Computed values

trigonal CaCuNiF6 (P-31c, trigonal) | r2SCAN | magnetic moment: 0.33 μ_B/atom
ScSbO4 (I41/amd), on the lattice of ScPO4 | LDA | calculated direct band gap: 3.227 eV
rhombohedral Cd2Zn3S3Se2 (R3m, rhombohedral) | Stillinger-Weber (force field) | K0: 71 GPa
trigonal Al2AsSb (P3m1, trigonal), +2% uniaxial strain along [0001] | HSE06+SOC | calculated direct band gap: 0.696 eV
Pb3SnTe4 (P4/mmm), +1.2% biaxial strain in the (001) plane | AM05 | volume: 34.3 Å³/atom
orthorhombic titanium monosilicide (TiSi) (Cmmm, orthorhombic), -2% uniaxial strain along [100] | LDA | volume: 13.7 Å³/atom
altaite (lead telluride) | PBEsol | theoretical density: 8.370 g/cm³ | mean nearest-neighbour (NN) spacing: 3.214 angstrom | lattice parameter along the a axis: 6.429 angstrom | avg. NN distance at the Pb site (6 neighbors): 3.214 angstrom; vs experimental value: density 8.2 g/cm³ (altaite, specific gravity), a = 6.462 Å (rock salt, 300 K, synchrotron powder XRD)
YFe4Al8 (I4/mmm), +1.6% biaxial strain in the (001) plane | PBEsol | lattice parameter along the a axis: 8.753 angstrom | unit cell dimension c: 4.942 angstrom | theoretical density: 4.632 g/cm³ | mean nearest-neighbour (NN) spacing: 2.577 angstrom | shortest center-to-vertex distance in the Al coordination polyhedron: 2.526 angstrom | d_max from Al to its first coordination shell: 3.165 angstrom; vs experimental value: unstrained YFe4Al8 (I4/mmm): a = 8.756, c = 5.045 Å (single crystal, single-crystal X-ray diffraction)
hexagonal Mg5Co9P7 (P-6, hexagonal), +1% uniaxial strain along [0001] | PBEsol | lattice parameter along the a axis: 9.065 angstrom | unit cell dimension c: 3.607 angstrom | theoretical density: 5.621 g/cm³ | mean nearest-neighbour (NN) spacing: 2.276 angstrom | shortest center-to-vertex distance in the Mg coordination polyhedron: 2.467 angstrom | d_max from Mg to its first coordination shell: 3.130 angstrom
orthorhombic InAlSbAs (Pmm2, orthorhombic) | MACE-MPA-0 (machine-learned potential) | volume: 29.4 Å³/atom
monoclinic In2GaAlN4 (Cm, monoclinic), +1% uniaxial strain along [100] | GFN1-xTB (tight binding) | volume: 14.8 Å³/atom
beta-NaFeO2-type magnesium silicon nitride | MS2 | calculated bandgap energy: 4.29 eV; vs experimental value: band gap 5.6 eV (X-ray emission and absorption)